Task: estimate the mBJ result for LaMnSbO6 (space group P312) (-3% biaxial strain in the (10-10) plane).
Answer: highest spin magnetic moment among all atomic sites 2.559 Bohr magnetons

Q: What does DFT-r2SCAN give for Rb₂CaCl₂I₂ (space group I4/mmm, No. 139) (at 3 GPa)?
A: The a-axis length is 5.187 angstrom, the cell parameter along the c axis is 17.57 angstrom, the density ρ is 3.763 g cm⁻³, the average distance from each atom to its closest neighbor is 2.968 angstrom, the d_min(Ca–first shell) is 2.594 angstrom and the largest Ca–ligand distance in the first coordination shell is 2.594 angstrom.

Task: estimate the DFT-r2SCAN result for HgHfF₆ (space group R3̄, No. 148) (remark: doubtful: it relaxed to a cell whose proportions differ from the given one's by over 8%).
Answer: static εr 8.6

Task: estimate the DD-PBE0 result for Mg2SiS4 (space group Fd-3m).
Answer: calculated band gap 2.52 eV

Q: What does DFT-r2SCAN give for AlSc₂In (space group Cmcm, No. 63)?
A: The E_form is -0.49 eV per atom.

Q: What does DFT-r2SCAN give for Sn₂PbSiO₈ (space group Cmmm, No. 65)?
A: The E_form is -1.84 eV per atom.

Task: estimate the G0W0+BSE result for SnSiO4 (space group Cmmm) (-4.5% biaxial strain in the (001) plane).
Answer: index of refraction at 589 nm (excitons included) 1.866

Q: What does DFT-HSE06 give for Zr4C3O (space group Pm-3m)?
A: The E_form is -1.47 eV per atom.

Task: estimate the CHGNet 0.3.0+D3(BJ) (machine-learned potential) result for Li2LuO6I (space group R-3) (at 8 GPa).
Answer: volume 10.5 Å³ per atom

Q: What does DFT (LDA) give for BaSrGaGe (space group Amm2)?
A: The volume is 30.0 Å³ per atom.

Q: What does DFT-HSE06 give for YRu₂GeSi (space group I4mm, No. 107)?
A: The calculated band gap is 0.00 eV.

Task: estimate the MVS result for CuZn₂GaTe₄ (space group I4̄2m, No. 121).
Answer: calculated band gap 1.85 eV

Task: estimate the DFT (LDA) result for Zr₂Sn₃S₇Se₃ (space group P3m1, No. 156).
Answer: electron effective mass m* 0.53 mₑ

Task: estimate the DFT-r2SCAN result for AgYSn₂ (space group P4/mmm, No. 123).
Answer: calculated band gap 0.00 eV

Q: What does SevenNet-0 (machine-learned potential) give for MgIn2SeS2Te (space group P1)?
A: The modulus of rigidity (Hill average) is 12.10 GPa, the VRH-averaged elastic modulus E is 31.34 GPa, the Poisson's ratio νH in the Hill approximation is 0.296, the polycrystalline longitudinal sound velocity is 3.132 km s⁻¹, the vt (polycrystal) is 1.687 km s⁻¹ and the elastic-constant Debye temperature TD is 181.9 K.

Task: estimate the DD-r²SCANH result for defect chalcopyrite MnGa₂S₄ ((001) biaxial strain, ε = -1.5%).
Answer: calculated band gap 3.61 eV
In experiments on unstrained MnGa2S4 (I-4), the band gap is 3.75 eV (single crystal, along c, spectroscopic ellipsometry).